{"formula": "Hg2SSe", "sg": "P-4m2", "xc": "PET-MAD-S 1.6 (machine-learned potential)", "lowest optical phonon frequency at Γ (imaginary shown as negative) [cm^-1]": 26.13}
{"formula": "wurtzite BP", "sg": "P63mc", "xc": "GW (G0W0@PBE)", "calculated E_gap [eV]": 1.71, "lab value": "BP (F-43m): band gap = 2.0 eV (300 K)"}